First-principles data

Q: What does vdW-DF-cx give for ordered Si$_{0.5}$Sn$_{0.5}$ (space group Fm-3m, #225)?
A: The V/N is 22.1 Å³/atom.

Q: What does MACE-MPA-0 (machine-learned potential) give for altaite (PbTe) (+1.2% uniaxial strain along [001])?
A: The V/N is 35.7 Å³/atom.
When unstrained PbTe (Fm-3m) is measured, the volume is 33.90 Å³/atom (diffraction).

Q: What does PET-OMAD-S+D3(BJ) (machine-learned potential) give for ordered GaTe$_{0.5}$Se$_{0.5}$ (space group R3m, #160)?
A: The V/N is 25.4 Å³/atom.

Q: What does PBE give for SnBi$_{2}$S$_{2}$Te$_{2}$ (space group I-4m2, #119)?
A: The V/N is 30.4 Å³/atom.

Q: What does PET-OMat-S (machine-learned potential) give for the aluminum tantalum oxide AlTaO$_{4}$ (space group C2/c, #15) (remark: doubtful)?
A: The V/N is 9.9 Å³/atom.
As measured, AlTaO4 (C2/m) has a volume of 11.73 Å³/atom (diffraction).

Q: What does MACE-MPA-0 (machine-learned potential) give for the indium nitride InN (at 3 GPa)?
A: The V/N is 15.8 Å³/atom.
In the lab, InN (P63mc) at ambient pressure shows a volume of 15.39 Å³/atom (diffraction).

Task: estimate the r²SCAN+D4 result for the potassium magnesium antimonide KMgSb (space group P4/nmm, #129) (-3% biaxial strain in the (110) plane).
Answer: V/N 30.2 Å³/atom
In the lab, unstrained KMgSb (P4/nmm) shows a volume of 31.65 Å³/atom (diffraction).

Task: estimate the PBEsol result for SbBN$_{2}$ (space group R3m, #160).
Answer: V/N 10.5 Å³/atom

Q: What does PBEsol give for Sn2HfTiO6 (space group Amm2)?
A: The V/N is 13.3 Å³/atom.

Q: What does PBEsol give for the niobium selenide Nb$_{2}$Se$_{5}$ (space group I4/mmm, #139)?
A: The V/N is 39.0 Å³/atom.

Q: What does PBE give for ordered MgZr$_{0.5}$Ti$_{0.5}$O$_{3}$ (space group P4/mmm, #123) (at 5 GPa, started as Cmmm)?
A: The V/N is 12.2 Å³/atom.

Task: estimate the PBEsol result for YFe2 (space group P63/mmc).
Answer: V/N 15.2 Å³/atom

Task: estimate the PBEsol result for ordered Sn$_{0.5}$Ge$_{0.5}$ (space group Pmma, #51).
Answer: V/N 28.6 Å³/atom

Q: What does LAK give for AlBNSb (space group P3m1)?
A: The V/N is 14.9 Å³/atom.

Q: What does PBE give for cubic perovskite PbTiO$_{3}$?
A: The V/N is 12.5 Å³/atom.
When PbTiO3 (P4mm) is measured, the volume is 12.63 Å³/atom (diffraction).

Q: What does SevenNet-0 (machine-learned potential) give for ZrTa2C3 (space group P21/m) (+0.5% uniaxial strain along [001])?
A: The V/N is 11.8 Å³/atom.